Computed values

crystal, space group, system, method, remark, computed energy band gap [eV], experiment
C4N5Se3, P-1, -1% biaxial strain in the (001) plane, HSE06+D3(BJ), -, 0.00, -
hexagonal GST-147, -, shear strain of +3% between the [0001] and [1-100] directions, HSE, -, 0.54, "GeSb4Te7 (amorphous): optical gap = 0.5 eV (film, optical transmission)"
zinc titanium nitride, I4_1/amd, -, HSE, doubtful, 0.76, -
Sr2PtAg, R3m, -, HSE, -, 0.00, -
Na2SrSe2, P-3m1, "biaxial ε_∥ = -2%, (11-20) plane", r2SCAN0, -, 4.40, -
TaCoIr, Pmm2, -, GGA-PBEsol, -, 0.00, -
C14H18Br2At2N2, P-1, -, B1WC, -, 3.48, -
ordered PbTe0.5Se0.5, P4/mmm, at the lattice parameters of Ba2TeSe, HSE, -, 0.00, "unstrained PbTe0.5Se0.5 (alloy, Fm-3m): band gap = 0.3 eV (300 K, optical gap)"
CsHgInCl6, P312, -, GW (G0W0 from HSE06), -, 5.61, -
Ge3Sn3Se4Te2, C2/m, -, r²SCAN, -, 0.00, -
La2PdCuO6, R-3, +3% biaxial strain in the (0001) plane, LDA, -, 0.00, -
SrMg2Ir4Si4, I-42m, under uniaxial strain of -3% in the [100] direction, sX-LDA, -, 0.00, -
C10H10Br4, P2_1/c, at 4 GPa, HSE06+D3(BJ), -, 3.56, -
CdCu7S5Se3, P3m1, -, HSE, -, 0.00, -
In2AlP2As, P3m1, +0.8% biaxial strain in the (0001) plane, r²SCAN, -, 1.05, -
ZrPt6Ag, P4/mmm, "biaxial ε_∥ = +2.4%, (001) plane", vdW-DF, -, 0.00, -